According to MACE-MPA-0 (machine-learned potential), CoNi3SiGe3 (Pm) has a bulk modulus of 147 GPa. At the SevenNet-l3i5 (machine-learned potential) level, GaAlNP (Pmc21) shows a bulk modulus of 76 GPa. At the PET-OMat-S (machine-learned potential) level, NiReS4 (P2/m) (remark: doubtful: it relaxed to a cell whose proportions differ from the given one's by over 8%) shows a bulk modulus of 122 GPa. According to SevenNet-0 (machine-learned potential), LiAsCr4O8 (Imm2) (remark: doubtful) has a bulk modulus of 135 GPa. At the EAM (force field) level, Fe7Pt (Im-3m) shows a bulk modulus of 206 GPa. According to PET-OMAD-S (machine-learned potential), antifluorite K2O has a bulk modulus of 31 GPa. At the PBEsol level, HfZrN2 (P4/mmm) shows a bulk modulus of 277 GPa. According to LDA, CSi3 (P3m1) has a bulk modulus of 115 GPa. At the MACE-MPA-0 (machine-learned potential) level, RuNiAl2 (P4/mmm) shows a bulk modulus of 176 GPa. According to PBE, Al4P3As (R3m) has a bulk modulus of 79 GPa. According to MACE-MPA-0 (machine-learned potential), beta-SrSi2 (I41/amd) has a bulk modulus of 58 GPa. Experiment gives SrSi2 (SrSi2 type, P4332) a bulk modulus of 50.3 GPa. According to PBE, AuSn (Pm-3m) has a bulk modulus of 75 GPa. At the CHGNet 0.3.0 (machine-learned potential) level, Li2VNbO6 (R3) shows a bulk modulus of 79 GPa. According to MACE-MPA-0 (machine-learned potential), In3P2As (P3m1) has a bulk modulus of 63 GPa. At the PBE level, Tl2SnF6 (P-3m1) shows a bulk modulus of 24 GPa. At the Tersoff (force field) level, zinc blende ZnO shows a bulk modulus of 146 GPa. Experimentally, ZnO (wurtzite, P63mc) has a bulk modulus of 142.56 GPa (single crystal, 298 K, adiabatic, Hill average, ultrasonic pulse). At the optB88-vdW level, NbReMo2Se8 (Imm2) shows a bulk modulus of 47 GPa. At the PET-OMat-S (machine-learned potential) level, La2ScTi (Pmm2) shows a bulk modulus of 34 GPa. At the LDA level, Pd (Fm-3m) shows a bulk modulus of 228 GPa. Measurements on it find a bulk modulus of 181 GPa (fcc). According to PBE, LaIn3 (Pm-3m) has a bulk modulus of 51 GPa. At the PBEsol level, Y2InN3 (Immm) shows a bulk modulus of 169 GPa. At the MACE-MPA-0 (machine-learned potential) level, CoPd3Cu2Sn6 (P-3m1) shows a bulk modulus of 89 GPa. According to PET-OMat-S (machine-learned potential), BAlSb2 (R3m) has a bulk modulus of 62 GPa. According to PET-OMat-S (machine-learned potential), Pt4AuCuSn2 (Amm2) has a bulk modulus of 155 GPa. At the PBEsol level, Mg2Si (Fm-3m) shows a bulk modulus of 56 GPa. Measurements on Mg2Si (Fm-3m) find a bulk modulus of 55 GPa. According to PET-OMat-S (machine-learned potential), RbFe2O6 (Fd-3m) has a bulk modulus of 71 GPa. At the PET-OMat-S (machine-learned potential) level, InAl2As3 (P3m1) shows a bulk modulus of 59 GPa. At the GFN1-xTB (tight binding) level, wurtzite GaAs (P63mc) shows a bulk modulus of 56 GPa. Experiment gives GaAs (F-43m) a bulk modulus of 75.5 GPa (300 K, adiabatic). According to PET-OMat-S (machine-learned potential), Cr4C3N (Pm-3m) (remark: not the ground state) has a bulk modulus of 217 GPa. According to r²SCAN, Cd2SnO4 (Fd-3m) has a bulk modulus of 148 GPa. At the MACE-MPA-0 (machine-learned potential) level, In4AlAs5 (R3m) shows a bulk modulus of 55 GPa. At the r²SCAN level, face-centered cubic Ni shows a bulk modulus of 215 GPa. Experimentally, it has a bulk modulus of 177 GPa (298 K).